{"formula": "1T-titanium ditelluride", "case": "nanosheet, 1L nanosheet", "xc": "rev-vdW-DF2", "remark": "doubtful", "work function [eV]": 5.02, "observed": "TiTe2 (1T-CdI2 type, P-3m1): work function 5.5 eV ((001) face, very-low-energy electron diffraction)"}
{"formula": "CaMnRuSi2(100) slab", "sg": "I-4m2, No. 119", "case": "film 6.0 angstroms in thickness", "xc": "r2SCAN", "work function [eV]": 3.98}
{"formula": "HfTiCu(110) slab", "sg": "I4mm, No. 107", "case": "film 10.7 angstroms in thickness", "xc": "r2SCAN+D3(BJ)+SOC", "work function [eV]": 4.01}
{"formula": "LiCeCu2P2", "sg": "P-3m1", "case": "(11-20) surface, 7.9 Å film", "xc": "PBEsol+SOC", "work function [eV]": 3.38}
{"formula": "U2Ni2Sn(100) slab", "sg": "P4/mbm, No. 127", "case": "film 13.3 angstroms in thickness", "xc": "PBEsol", "work function [eV]": 3.52}
{"formula": "Tl2RuCl2Br4(001) slab", "sg": "C2/m, No. 12", "case": "film 11.6 angstroms in thickness", "xc": "PBEsol", "work function [eV]": 5.66}
{"formula": "Cr3B2", "sg": "P4/mbm", "case": "(101) surface, 8.9 Å film", "xc": "LDA", "work function [eV]": 4.50}
{"formula": "Mg2TaPt3(110) slab", "sg": "P4/mmm, No. 123", "case": "film 8.1 angstroms in thickness", "xc": "HISS", "work function [eV]": 4.50}
{"formula": "Nb7Ir6(10-11) slab", "sg": "R-3m, No. 166", "case": "film 13.4 angstroms in thickness", "xc": "r2SCAN", "work function [eV]": 4.42}
{"formula": "CaAuZn3", "case": "slab cut parallel to the (100) plane, around 8 Å in thickness", "xc": "r2SCAN", "work function [eV]": 3.58}
{"formula": "TiTaMoRh", "sg": "F-43m", "case": "(110) surface, 6.6 Å film", "xc": "HSE06", "work function [eV]": 4.59}
{"formula": "Sc2Cu2Zn3(100) slab", "sg": "C2/m, No. 12", "case": "film 8.3 angstroms in thickness", "xc": "LDA", "work function [eV]": 3.24}